First-principles data

| compound | space group | system | method | remark | result | experimental value |
|---|---|---|---|---|---|---|
| cubic Laves phase CeAl2 | - | - | B3LYP | - | magnetic moment 0.36 μB per atom | - |
| rock-salt RbCl | Fm-3m | - | r2SCAN meta-GGA | - | elastic constant C33 40.3 GPa; elastic constant C44 4.8 GPa; elastic constant C66 4.8 GPa | C44 = 4.68 GPa |
| tetragonal KBH4 | - | - | SCAN | - | lattice constant a 4.650 Å; lattice constant c 6.518 Å | a = 4.7, c = 6.598 Å (10 K, X-ray powder diffraction) |
| InBr | Cmcm | - | MS2 | - | volume 31.5 Å³ per atom | volume = 32.67 Å³/atom (diffraction) |
| Ce3Al | P6_3/mmc, hexagonal | - | optB86b-vdW | - | magnetic moment 0.42 μB per atom | - |
| TiFe | Pm-3m, cubic | - | r2SCAN+rVV10 | - | magnetic moment 0.00 μB per atom | - |
| tetragonal KO2 | - | - | HSE06+D3 | - | volume 16.7 Å³ per atom | volume = 18.16 Å³/atom (diffraction) |
| Cs2AgF4 | Cmce | - | r2SCAN+rVV10 | - | magnetic moment 0.14 μB per atom | saturation moment per atom = 0.1286 μB (saturation magnetization) |
| B1 LaN | - | - | rVV10 | - | formation energy -1.42 eV per atom | formation enthalpy = -1.572 eV/atom (rock-salt, 298 K) |
| ErAu | Pm-3m | - | rVV10 | - | formation energy -0.89 eV per atom | - |
| monoclinic ZnAs2 | - | - | rev-vdW-DF2 | - | lattice constant a 9.315 Å; lattice constant b 7.731 Å; lattice constant c 8.078 Å; cell angle β 102.53 degrees | a = 9.287, b = 7.691, c = 8.01 Å (X-ray diffraction, on the paper's own axes) |
| rock-salt LaS | Fm-3m | - | r2SCAN meta-GGA | - | cohesive energy 5.87 eV per atom | cohesive energy = 281 kcal/mol (298 K) |
| omeiite (OsAs2) | Pnnm, orthorhombic | - | SCAN | - | calculated least direct gap 1.14 eV | - |
| CaWO4 | I4_1/a, tetragonal | - | r2SCAN0 | the highest polar mode's | TO phonon at Γ 818 cm⁻¹ | - |
| antifluorite Na2Se | Fm-3m | - | r2SCAN+D4 | - | calculated least direct gap 2.69 eV | - |
| orthorhombic CuGeO3 | Pmma, orthorhombic | using the r²SCAN-relaxed structure | HSE06 hybrid DFT | on the structure from r²SCAN, of the electrons alone, at long wavelengths | refractive index 1.84; birefringence 0.166 | - |
| L12 LuPt3 | Pm-3m | - | revPBE+D3 | - | formation energy -1.04 eV per atom | - |
| Be2(BO3)(OH) | Pbca, orthorhombic | - | revPBE | - | formation energy -2.23 eV per atom | - |
| RbPb2Br5 | I4/mcm, tetragonal | - | RPBE | - | formation energy -1.15 eV per atom | - |
| CuInTe2 | I-42d, tetragonal | - | vdW-DF3-opt2 | - | volume 30.5 Å³ per atom | volume = 29.33 Å³/atom (diffraction) |
| PtHg | P4/mmm, tetragonal | - | AM05 | - | longitudinal speed of sound 3.50 km/s; transverse speed of sound 1.50 km/s; Debye temperature 195 K | PtHg (tetragonal, P4/mmm): Debye temperature = 206 K (from recoil-free fraction, in two-phase PtHg/Hg2Pt sample, 199Hg Mössbauer spectroscopy) |
| delta-TiH2 | - | - | r2SCANh | - | magnetic moment 0.11 μB per atom | - |
| MoBr3 | Pmmn, orthorhombic | - | r2SCAN0 | - | calculated band gap 4.44 eV | - |
| KCu3S2 | C2/m, monoclinic | using the r²SCAN-relaxed structure | PBEsol-1/2 | - | calculated least direct gap 1.71 eV | band gap = 1.46 eV (powder, UV-vis absorption) |
| AlSb | - | - | r2SCAN+D4 | - | formation energy -0.24 eV per atom | formation enthalpy = -0.261 eV/atom (zincblende, 298.15 K) |
| Tl3CuNb2Se12 | P21/c | - | r2SCAN+D3 | D3 may have made this false | formation energy -0.53 eV per atom | - |
| Sr2YbNbO6 | P2_1/c, monoclinic | - | r2SCAN0 | - | formation energy -3.40 eV per atom | - |
| natisite-type Li2TiGeO5 | - | - | DFT-LDA | - | volume 10.2 Å³ per atom | - |
| cubic FeGe | - | - | r2SCAN meta-GGA | - | spin moment of Fe 2.26 μB | ordered moment = 1 μB (for Fe) |
| NaCl-type TbN | - | - | revPBE | - | volume 15.4 Å³ per atom | volume = 15.01 Å³/atom (diffraction) |
| α-MoO3 | Pnma | - | SCAN | - | calculated band gap 2.33 eV | optical gap = 3.1 eV (commercial sample, approximate, optical absorption edge) |
| double perovskite La2MgTiO6 | - | - | PBE0 | - | formation energy -3.43 eV per atom | - |